Compound; Symmetry; Case; Theory; Remark; Result; expt.
Fe8Sr11BaO24; Cm; O_i defect; r²SCAN+U; may include the filling of a band; O–host binding energy for a single guest atom 0.38 eV; -
Pd4Fe; C2/m; -; DFT (r2SCAN); -; E_form -0.1 eV/atom; -
Hg2Os2Zr3; P4/mmm; -; DFT (r2SCAN); -; atomic volume 20 Å³ per atom; -
Tc2Si; I4/mmm; (110) surface; DFT (r2SCAN); -; workfunction 4.6 eV; -
ZrTa5C5; C2/m; -; DFT (r2SCAN); -; bulk modulus B0 286 GPa; -
EuLiAs; Pnma; (102) facet; DFT (r2SCAN); on (102), N next to Eu and Li, H to As and Eu; "energy barrier for dissociating gaseous NH3 on the surface (r²SCAN) 0.04 eV; kinetic barrier to dissociation of surface-bound NH3 with the r2SCAN meta-GGA 0.87 eV; ETS for NH3 dissociation in r2SCAN 0.04 eV"; -
PtRhCo2; P2/m; (001) facet, slab: large; DFT (r2SCAN); -; DFT-r2SCAN adsorption energy of atomic oxygen 0.38 eV; -
WTa2Rb2TeO12; C2/m; (101) facet; DFT (r2SCAN); -; valence band maximum below the vacuum level 4.7 eV; -
HfTe5; Cmcm; -; r²SCAN+D4; -; "ρ_calc 6.62 g/cm3; signed distance to the hull of all other phases (positive above) -13 meV per atom; electronic DOS g(EF) 0.03 per eV per atom"; density 6.858 g/cm³ (X-ray lattice constants)
magnesium antimonate (MgSb2O6); P42/mnm; -; hybrid DFT (HSE06); -; E_form -1.8 eV/atom; formation enthalpy -1733 kJ/mol (at 298 K, from the Gibbs energy and entropy)
Zr3InN5; Cmcm; -; DFT (r2SCAN); -; atomic volume 13 Å³ per atom; -
2H-molybdenum diselenide; P63/mmc; (0001) facet; DFT (r2SCAN); -; E_surf 0.0 J/m²; -
W6OBr3Cl7; R32; (10-17) facet; r²SCAN+rVV10; perhaps lowered by a distortion; E_surf 1.1 J/m²; -
AsTeS2; P1; -; r²SCAN+rVV10; -; E_form 0.0 eV/atom; -
AuTmS2; R-3m; -; DFT (r2SCAN); -; E_form -1.5 eV/atom; -
CdSc2YN; P4/mmm; -; DFT (r2SCAN); -; atomic volume 19 Å³ per atom; -
ScAs2I9; P1; -; r²SCAN+rVV10; -; net spin moment 0.0 μ_B/atom; -
V3Ca3Sr2O13; P1; -; r²SCAN+U; -; calculated band-gap energy 2.6 eV; -
α-ferric oxide; -; -; r²SCANh; -; "largest site-resolved magnetic moment 3.86 Bohr magnetons; magnetization 0.00 T; min(E_non-FM) − EFM -284 meV per magnetic atom"; ordered moment 5 μB (α, corundum, for Fe), saturation magnetisation 0.00314 T (hematite (α), approximate, weak ferromagnetism)
Ir2Ta; Pnma; -; DFT (r2SCAN); -; E_form -0.7 eV/atom; -
KTlTa2Te2O12; Imm2; -; hybrid DFT (HSE06); -; E_form -1.9 eV/atom; -
CoLaLi2H8; P-3m1; -; DFT (r2SCAN); -; "ρ_calc 3.53 g/cm3; signed distance to the hull of all other phases (positive above) -13 meV per atom; cohesive energy 3.02 eV/atom"; -
Al4Si33C36; P3m1; -; DFT (r2SCAN); -; E_form -0.2 eV/atom; -
VTiCuS4; Pmma; -; DFT (r2SCAN); -; E_form -1.2 eV/atom; -